C2H9N4O4P (Cc), at 2 GPa by rVV10 -> volume 8.3 Å^3/atom; vs experiment: C2H9N4O4P (Cc) at ambient pressure: volume = 9.31 Å³/atom (293 K, diffraction)
CdHgZn4S6 (P3m1) by PET-OMAD-S+D3(BJ) (machine-learned potential) -> volume 20.4 Å^3/atom